DFT results

Compound & Space group & System & observed & Method & Remark & ΔE$_f$ [eV per atom] \\
\hline
Al1 B2 N4 Sc1 & No. 1 & P1 order with 56% unlike pairs & - & optB86b-vdW & doubtful: it includes the strain energy of another functional's geometry & -1.37 \\
Cu1 Rh1 & No. 65 & - & - & MACE-MPA-0 (machine-learned potential) & - & 0.14 \\
Bi8 Se9 & No. 166 & - & formation enthalpy = -500 kJ/mol (powder, 298 K, EMF of concentration cells) & rVV10 & - & -0.34 \\
C1 Ge1 Sn1 Ta1 & No. 156 & - & - & MACE-MPA-0 (machine-learned potential) & doubtful: it includes the strain energy of another functional's geometry & 0.55 \\
Ba1 Pt4 Ti1 & No. 216 & - & - & DFT (PBEsol) & - & -0.34 \\
C1 Si1 Sn1 V1 & No. 160 & - & - & rev-vdW-DF2 & - & 0.63 \\
Ge3Si & P-6m2 & - & - & DFT (PBE) & - & 0.03 \\
Li1 O3 Ta1 & No. 127 & - & Li1 O3 Ta1 (rhombohedral, R3c): formation enthalpy = -1416 kJ/mol (powder, 298 K, oxide melt solution calorimetry with thermochemical cycle) & DFT (PBE) & doubtful: it includes the strain energy of another functional's geometry & -2.62 \\
D023 ZrAl3 & I4/mmm & - & formation enthalpy = -206.4 kJ/mol, or -0.5348 eV/atom (D023 tetragonal (tI16), 298 K, solution calorimetry in liquid Al) & PET-OMAD-S (machine-learned potential) & - & -0.49 \\
ordered Hf$_{0.5}$Zr$_{0.5}$S$_2$ & No. 88 & - & - & DFT (PBEsol) & - & -1.42 \\
MnSb2Se4 & C2/m & spins ferromagnetic & - & r2SCAN meta-GGA & doubtful: it includes the strain energy of another functional's geometry & -0.46 \\
Fe1 Rb6 Sb3 & No. 11 & - & - & DFT (PBE) & - & -0.25 \\
Mo1 S8 Ta2 W1 & No. 8 & - & - & PBE+D3(BJ) & - & -1.08 \\
C3 N1 Ti4 & No. 221 & - & - & PW91 & - & -1.17 \\
O4 Ti1 V1 & No. 31 & - & - & DFT (PBE) & - & -2.67 \\
Ba1 O6 Sr1 Zr2 & No. 225 & - & - & DFT-LDA & - & -3.64 \\
Lu1 O8 Sc1 Ta2 & No. 3 & - & - & DFT (PBE) & doubtful: it includes the strain energy of another functional's geometry & -3.23 \\
Au2 Bi3 Ga2 Sb1 & No. 6 & - & - & DFT (PBEsol) & - & 0.00 \\
TaNbW2S8 & Pmm2 & - & - & SevenNet-0 (machine-learned potential) & doubtful: it includes the strain energy of another functional's geometry & -0.91 \\
Co2 Dy6 In1 & No. 71 & - & - & DFT (PBE) & - & -0.28 \\
In5AlP6 & P-4m2 & - & - & WC & doubtful: it includes the strain energy of another functional's geometry & -0.25 \\
Pb4 S1 Se1 Te2 & No. 10 & - & - & MACE-MPA-0 (machine-learned potential) & - & -0.48 \\
I1 Nb2 Se8 & No. 97 & - & - & TPSS & doubtful: it includes the strain energy of another functional's geometry & -0.61 \\
Al1 As2 In3 P2 & No. 6 & - & - & PET-OMAD-S (machine-learned potential) & - & -0.27 \\